First-principles data

Q: What does HSE06 give for Y4AsSb2Se (P2/m, #10)?
A: The density of states N(E) averaged over approximately E_F ± 0.4 eV is 0.227 states/eV per atom.

Q: What does PBEsol+DMFT give for L10 iron platinum (P4/mmm, #123)?
A: The largest paramagnetic-state d-shell local moment at long times is 2.670 μB and the largest instantaneous d-shell magnetic moment is 2.872 μB.

Q: What does rev-vdW-DF2 give for rock-salt SnSe (Fm-3m)?
A: The Debye temperature from elastic constants is 247.2 K.
When SnSe (orthorhombic Pnma) is measured, the Debye temperature is 206 K (single crystal, calorimetric, heat capacity).

Task: estimate the r²SCAN+D3(BJ) result for XeC2O4F2 (C2/m, #12) (at 1.5 GPa).
Answer: volume 15.3 Å3/atom

Task: estimate the HSE06+D3(BJ) result for C7H7N5O2S (P-1, #2) (at 3 GPa).
Answer: calculated minimum vertical band gap 4.648 eV

Task: estimate the SevenNet-0 (machine-learned potential) result for Lu9ZnGa2 (Cmmm, #65) (remark: doubtful: it relaxed to a cell whose proportions differ from the given one's by over 8%; without LO-TO splitting).
Answer: ω_max(Γ) 127 cm^-1

Task: estimate the MN12-SX result for RbTlP (C2/m, #12).
Answer: calculated bandgap energy 0.17 eV

Q: What does TASK give for Pb3ZnSTe3 (R3m, #160)?
A: The calculated bandgap energy is 1.61 eV.

Q: What does rVV10 give for carbon bisulfide (Pbcn, #60) (at 6 GPa) (remark: doubtful)?
A: The hole effective mass m_h* harmonically averaged over directions is 0.556 m₀.

Task: estimate the PET-OMAD-S (machine-learned potential) result for GaAl5As6 (Pmm2, #25).
Answer: volume 22.9 Å3/atom

Task: estimate the r²SCAN+D3(BJ) result for C17H15NS4 (P1, #1).
Answer: volume 11.0 Å3/atom

Task: estimate the MS-B86bl result for SrCrF6 (Fm-3m, #225).
Answer: volume 19.9 Å3/atom
Experiment gives SrCrF6 (R-3m) a volume of 12.52 Å³/atom (diffraction).

Q: What does HSE06 give for nickelous oxide (I4/mmm, #139) (up-up-down spin configuration)?
A: The maximum spin magnetic moment on a single atom is 1.692 μB.
In the lab, NiO (rocksalt (cubic), antiferromagnetic, Fm-3m) shows an ordered moment of 1.77 μB (for Ni).

Q: What does EAM (force field) give for Ta3Pt2 (I4/mmm, #139) (remark: doubtful: it relaxed to a cell whose proportions differ from the given one's by over 8%)?
A: The volume is 17.3 Å3/atom.

Q: What does rMS-RPBEl give for Ta3AgAu2Zn6 (Cmmm)?
A: The volume is 15.6 Å3/atom.

Q: What does PBEsol+DMFT give for SrMnIrAs2 (F222, #22) (uniaxial strain ∥ [001]: +1.6%, transverse dimensions constant)?
A: The calculated bandgap energy is 0.00 eV.